DFT results

1. orthorhombic Ti2Zr2BiSb (space group Cmcm): SOGGA energy of formation -0.4 eV/atom
2. tetragonal Nb3MoRu2 (space group P4/mmm): PBEsol+DMFT largest lasting moment of a d shell in the paramagnet 0.136 μB, largest instantaneous moment of a d shell 1.718 μB, mass enhancement of the quasiparticles 1.166
3. tetragonal ScInBiO2 (space group I4mm), +1.2% (001) biaxial strain: r²SCAN lowest optical phonon at the zone centre (negative if imaginary) -36.06 cm⁻¹
4. chalcopyrite MgSiP2 (space group I-42d): LDA theoretical band gap 1.1 eV; vs experiment: band gap = 2.34 eV (chalcopyrite, UV-vis-NIR transmittance)
5. Mg3BN3 (space group P4/mmm), -1% biaxial strain in the (001) plane: HSE06 theoretical smallest direct gap 1.605 eV
6. tetragonal MgNa2SnTe4 (space group I-4): HISS+SOC (remark: doubtful: it relaxed to a cell whose proportions differ from the given one's by over 8%) mean electron mass 0.76 m_e
7. B8 MgTe, +3% (11-20) biaxial strain: r²SCAN lattice constant c 7.071 Å, density 4.607 g/cm³, mean distance to the nearest neighbour 2.989 Å, shortest distance from Te to its first shell of neighbours 2.989 Å, longest distance from Te to its first shell of neighbours 3.068 Å, strain normal to the (11-20) plane -1.961 %; vs experiment: unstrained MgTe (wurtzite, P63mc): density = 3.86 g/cm³ (calculated density)
8. cubic MgMo2Se4 (space group Fd-3m): r²SCAN (remark: not the ground state) lowest optical phonon at the zone centre (negative if imaginary) 76.22 cm⁻¹
9. trigonal ZrMo2Te6 (space group P-31m): r2SCAN+rVV10 energy of formation -0.4 eV/atom
10. ScBiOS2 (space group Ima2): SevenNet-0 (machine-learned potential) volume 19 Å³/atom
11. rhombohedral CdHgS2 (space group R3m), under 4.5 GPa pressure: r²SCAN volume 24 Å³/atom
12. Al2SeS (space group P3m1): r2SCAN+D3(BJ)-ATM theoretical band gap 1.7 eV
13. InPd5As (space group P4/mmm): HSE06 energy of formation -0.7 eV/atom
14. tetradymite-type Bi2Se2Te, -1.5% (0001) biaxial strain: PET-OMat-S+D3(BJ) (machine-learned potential) lowest optical phonon at the zone centre (negative if imaginary) 43.95 cm⁻¹
15. monoclinic KBaBO3 (space group C2/m): SevenNet-0 (machine-learned potential) shear modulus (Hill average) 21.76 GPa, Young's modulus (Hill average) 57.94 GPa, Poisson's ratio (Hill average) 0.331, longitudinal speed of sound in a polycrystal 4.613 km/s, transverse speed of sound in a polycrystal 2.317 km/s, elastic Debye temperature 306.6 K
16. CoNiAgAl (space group Pmm2): r²SCAN density 7.935 g/cm³, mean distance to the nearest neighbour 2.548 Å, lattice constant a 2.755 Å, lattice constant b 4.240 Å, lattice constant c 4.524 Å, mean distance from the Al site to its 12 nearest neighbours 2.638 Å
17. tetragonal SrYAl4 (space group I-4m2): r²SCAN lattice constant a 4.368 Å, lattice constant c 15.63 Å, density 3.168 g/cm³, mean distance to the nearest neighbour 2.801 Å
18. Au2In2Sb (space group P-3m1), -4.5% uniaxial strain along [11-20], other dimensions held: HSE06 theoretical band gap 0.0 eV
19. rhombohedral Sc2Ru3Ni (space group R-3m): LDA volume 15 Å³/atom
20. orthorhombic RbH2SI (space group Pmma): r²SCAN density 2.457 g/cm³, mean distance to the nearest neighbour 2.075 Å, lattice constant a 10.02 Å, lattice constant b 5.194 Å, lattice constant c 6.401 Å, mean distance from S to its 2 nearest neighbours 1.354 Å
21. RbCdAs (space group P4/nmm): PBEsol volume 29 Å³/atom
22. tetragonal V5RhGa2 (space group P-4m2): HSE06 density of states within about 0.2 eV of the Fermi level 0.218 states/eV per atom
23. cubic FeSi (space group Pm-3m): TM mean Fermi velocity 1.577 10⁵ m/s
24. rhombohedral Hg7Se6Te (space group R3m), under 2 GPa pressure: Stillinger-Weber (force field) lowest optical phonon at the zone centre (negative if imaginary) 18.10 cm⁻¹
25. monoclinic Sr2Sb2O2S3 (space group C2/m), -1.2% (001) biaxial strain: GW (G0W0@r2SCAN) theoretical band gap 2.0 eV; vs experiment: unstrained Sr2Sb2O2S3 (P21/c): band gap = 2.44 eV (powder, diffuse reflectance)
26. orthorhombic HfV5 (space group Cmmm): PET-OMat-S (machine-learned potential) energy of formation 0.1 eV/atom
27. tetragonal Ba3Bi2O5Se (space group P4/mmm): evGW@r2SCAN theoretical smallest direct gap 1.153 eV
28. trigonal NaTlS (space group P3m1): N12-SX theoretical smallest direct gap 2.345 eV
29. rhombohedral CdZn3SeTe3 (space group R3m), under 2 GPa pressure: r²SCAN static permittivity 10
30. orthorhombic F (space group Fmmm), under 2 GPa pressure: rVV10 (remark: without LO-TO splitting) top optical phonon 882 cm-1
31. monoclinic SnTiSi2O7 (space group C2): r²SCAN (remark: without LO-TO splitting) top optical phonon 1018 cm-1
32. tetragonal TaPt (space group P4/nmm): HSE06 density of states within about 0.2 eV of the Fermi level 0.325 states/eV per atom, mean Fermi velocity 6.865 10⁵ m/s